DFT results

| Compound | Symmetry | System | Method | Result | experiment |
|---|---|---|---|---|---|
| 1T-NbS2 | P-3m1 | Zn substituting for Nb, 11.1% Zn | r²SCAN+D3(BJ) | a 3.406 Å; length of lattice vector c 5.826 Å; avg. dopant–NN distance (6 neighbors) 2.494 Å; lattice volume change on a per-atom basis 1.219 % | - |
| CaRhCoP$_2$ | I$\bar{4}$m2, No. 119 | - | DFT-r2SCAN | a 3.963 Å; length of lattice vector c 9.543 Å | - |
| AuAg3 | Pnma | - | DFT-r2SCAN | a 4.993 Å; unit-cell parameter b 9.518 Å; length of lattice vector c 5.839 Å | - |
| Sc$_4$CoZnGa$_2$ | R$\bar{3}$m, No. 166 | Cd$_{Zn}$ defect, 1 in 4 | DFT-r2SCAN | a 4.682 Å; length of lattice vector c 22.90 Å; avg. dopant–NN distance (14 neighbors) 3.096 Å; lattice volume change on a per-atom basis 1.096 % | - |
| MgPb$_5$SSe$_5$ | P2/m, No. 10 | P$_{Se}$ defect (next to 6 Pb), 1 in 10 | DFT-r2SCAN | a 7.361 Å; unit-cell parameter b 4.223 Å; length of lattice vector c 10.44 Å; avg. dopant–NN distance (6 neighbors) 2.923 Å; lattice volume change on a per-atom basis -1.893 % | - |
| MgCd2Hg2S5 | I-4m2 | - | DFT-HSE06 | a 4.153 Å; length of lattice vector c 29.07 Å; theoretical density 5.369 g cm⁻³; mean nearest-neighbor separation 2.523 Å; minimum interatomic distance 2.461 Å | - |
| hexagonal TbRh3B2 (terbium rhodium boride) | #191 | carbon substituting for boron (C_B), 1 in 12 | DFT-PBEsol | a 5.347 Å; length of lattice vector c 3.102 Å; avg. dopant–NN distance (6 neighbors) 2.132 Å; lattice volume change on a per-atom basis -0.251 % | - |
| Rh$_2$CuAl$_8$ | C2/m, No. 12 | Ge$_{Al}$ defect (13-fold site), 1 in 24 | DFT-r2SCAN | a 6.933 Å; unit-cell parameter b 13.64 Å; length of lattice vector c 4.708 Å; avg. dopant–NN distance (13 neighbors) 2.862 Å; lattice volume change on a per-atom basis 0.211 % | - |
| full-Heusler MnCo$_2$Al | - | - | DFT-PBEsol | a 5.625 Å | a = 5.755 Å |
| K3ErV2O8 | P-3m1 | Ti substituting for V, 25% Ti | DFT-PBEsol | a 5.886 Å; length of lattice vector c 7.501 Å; avg. dopant–NN distance (4 neighbors) 1.807 Å; lattice volume change on a per-atom basis 0.307 % | - |
| YFBr$_2$ | - | I$_{Br}$ defect in a sheet, 1 in 18 | DFT-HSE06 | a 4.134 Å; unit-cell parameter b 4.320 Å; geometric thickness (center to center of the outermost atoms) 4.168 Å; avg. dopant–NN distance (2 neighbors) 3.044 Å; relative variation of the area per atom 0.274 % | - |
| MgZn$_7$SSe$_7$ | Cm, No. 8 | Cu$_{Zn}$ defect (site 5 of 5), 7.14% Cu | DFT-r2SCAN | a 11.26 Å; unit-cell parameter b 7.998 Å; length of lattice vector c 9.783 Å; avg. dopant–NN distance (4 neighbors) 2.394 Å; lattice volume change on a per-atom basis -0.603 % | - |
| Y2InAlN4 | Pm | - | DFT-PBEsol | a 5.422 Å; unit-cell parameter b 3.587 Å; length of lattice vector c 6.255 Å | - |
| K2Ag2ZrTe4 | C222 | Nb substituting for Zr, 1 in 4 | DFT-r2SCAN | a 6.466 Å; unit-cell parameter b 14.71 Å; length of lattice vector c 6.454 Å; avg. dopant–NN distance (4 neighbors) 2.701 Å; lattice volume change on a per-atom basis -0.398 % | - |
| ZrSn$_3$S$_5$BrTe$_2$ | Cm, No. 8 | far pair | DFT-r2SCAN | a 13.21 Å; unit-cell parameter b 7.946 Å; length of lattice vector c 13.43 Å; d$_{min}$(Br–Br) 7.608 Å | - |
| Al7P2As5 | Imm2 | - | DFT-HSE06 | a 3.978 Å; unit-cell parameter b 27.84 Å; length of lattice vector c 5.616 Å | - |
| Au2GaTe3 | Cc | I substituting for Te (site 3 of 3), 1 in 18 | DFT-r2SCAN | a 7.646 Å; unit-cell parameter b 13.34 Å; length of lattice vector c 7.575 Å; avg. dopant–NN distance (4 neighbors) 3.079 Å; lattice volume change on a per-atom basis 1.319 % | - |
| Mg$_4$CuZn | - | slab cut parallel to the (100) plane, about 13 Å thick | DFT-PBEsol | a 5.127 Å; unit-cell parameter b 6.559 Å; mean nearest-neighbor separation 2.669 Å; geometric thickness (center to center of the outermost atoms) 11.75 Å | - |
| CuTaO$_3$ | C2/m, No. 12 | vanadium incorporated on the Ta sublattice (site 1 of 2), 25% V | DFT-HSE06 | a 9.465 Å; unit-cell parameter b 8.403 Å; length of lattice vector c 6.846 Å; avg. dopant–NN distance (6 neighbors) 1.924 Å; lattice volume change on a per-atom basis -3.679 % | - |
| zinc-blende ZnSe | F-43m | Ni substituting for Zn, 6.25% Ni | DFT-r2SCAN | a 5.653 Å; avg. dopant–NN distance (4 neighbors) 2.387 Å; lattice volume change on a per-atom basis -0.661 % | - |
| Sc$_2$V$_2$GeSi | P4mm, No. 99 | Ga$_{Ge}$ defect, 1 in 4 | DFT-r2SCAN | a 3.738 Å; length of lattice vector c 7.226 Å; avg. dopant–NN distance (9 neighbors) 2.710 Å; lattice volume change on a per-atom basis 0.208 % | - |
| W | Pm-3n | Ga substituting for W (14-fold site), 1 in 32 | DFT-PBEsol | a 5.028 Å; avg. dopant–NN distance (14 neighbors) 2.920 Å; lattice volume change on a per-atom basis -0.254 % | - |
| Ru3RhAl4 | Fmmm | - | DFT-r2SCAN | a 5.950 Å; unit-cell parameter b 5.953 Å; length of lattice vector c 11.95 Å; theoretical density 8.067 g cm⁻³; mean nearest-neighbor separation 2.575 Å; mean interatomic distance between rhodium and its 8 nearest neighbouring atoms 2.583 Å | - |
| Mn$_5$Ge$_3$ | Im$\bar{3}$m, No. 229 | - | DFT-PBEsol | a 5.707 Å; theoretical density 8.799 g cm⁻³; mean nearest-neighbor separation 2.471 Å; mean interatomic distance between manganese and its 8 nearest neighbouring atoms 2.471 Å | - |
| 2H-YCuO2 | P63/mmc | Si substituting for Cu, 12.5% Si | DFT-r2SCAN | a 3.557 Å; length of lattice vector c 11.07 Å; avg. dopant–NN distance (2 neighbors) 1.664 Å; lattice volume change on a per-atom basis -0.810 % | - |
| ordered inverse spinel zinc orthotitanate | - | Ag$_{Zn}$ defect (6-fold site), 1 in 8 | DFT-HSE06 | a 6.019 Å; length of lattice vector c 8.537 Å; avg. dopant–NN distance (6 neighbors) 2.257 Å; lattice volume change on a per-atom basis 2.100 % | - |
| delafossite AgInO2 | R-3m | Sc substituting for In, 1 in 7 | DFT-r2SCAN | a 3.274 Å; length of lattice vector c 18.91 Å; avg. dopant–NN distance (6 neighbors) 2.129 Å; lattice volume change on a per-atom basis -0.828 % | - |
| Mg$_3$Y$_3$Ir$_2$Au | P$\bar{6}$2m, No. 189 | - | DFT-r2SCAN | a 7.357 Å; length of lattice vector c 4.041 Å; theoretical density 8.074 g cm⁻³; mean nearest-neighbor separation 2.838 Å; mean interatomic distance between yttrium and its 11 nearest neighbouring atoms 3.164 Å | - |
| Na$_2$BiInSe$_4$ | P2/m, No. 10 | Pb$_{Na}$ defect (site 2 of 2), 8.33% Pb | DFT-r2SCAN | a 7.163 Å; unit-cell parameter b 4.113 Å; length of lattice vector c 7.424 Å; avg. dopant–NN distance (6 neighbors) 3.004 Å; lattice volume change on a per-atom basis 1.169 % | - |
| Mg$_2$Ni$_3$O$_8$ | C2/m, No. 12 | Rh$_{Ni}$ defect (site 1 of 2), 1 in 6 | DFT-HSE06 | a 10.01 Å; unit-cell parameter b 5.567 Å; length of lattice vector c 4.830 Å; avg. dopant–NN distance (6 neighbors) 1.960 Å; lattice volume change on a per-atom basis 2.349 % | - |
| CdHgTe2 | P3121 | - | DFT-r2SCAN | a 4.609 Å; length of lattice vector c 21.07 Å | - |
| Ba$_3$W$_2$O$_9$ | R$\bar{3}$c, No. 167 | Cs$_{Ba}$ defect, 1 in 6 | DFT-HSE06 | a 10.35 Å; length of lattice vector c 14.68 Å; avg. dopant–NN distance (12 neighbors) 3.180 Å; lattice volume change on a per-atom basis 7.739 % | - |